open-framework Si (Si24) by DFT (PBEsol) -> cell volume per atom 21.7 Å3/atom [experimental value: Si (Fd-3m): volume 20.02 Å³/atom (diffraction)]
Pb5S2Se2Te (space group C2/m) by hybrid DFT (HSE06) (remark: doubtful: it includes the strain energy of another functional's geometry) -> formation energy from the elements -0.55 eV atom⁻¹
TaMoAsP (space group Imm2), +1.5% uniaxial strain along [100] by PBEsol+DMFT -> theoretical band-gap energy 0.00 eV
VCu3 (space group Pmmn) by SOGGA11 -> formation energy from the elements 0.15 eV atom⁻¹
InGa₂Al₂P₅ (space group I4̄m2) by DFT (LDA) -> theoretical minimum direct energy gap 1.213 eV
wurtzite-stannite Cu₂HgGeS₄ (space group Pmn2₁), pressure: 12 GPa by r2SCANh -> theoretical minimum direct energy gap 1.507 eV [experimental value: Cu2HgGeS4 (high-temperature orthorhombic, Pmn21) at ambient pressure: band gap 1.6 eV]
CsNa2Bi (space group Fm-3m) by DFT (LDA) -> cell volume per atom 31.7 Å3/atom
YTeF (space group P6₃/mmc), +1.2% uniaxial deformation along [112̄0] by hybrid DFT (HSE06) -> cell volume per atom 24.6 Å3/atom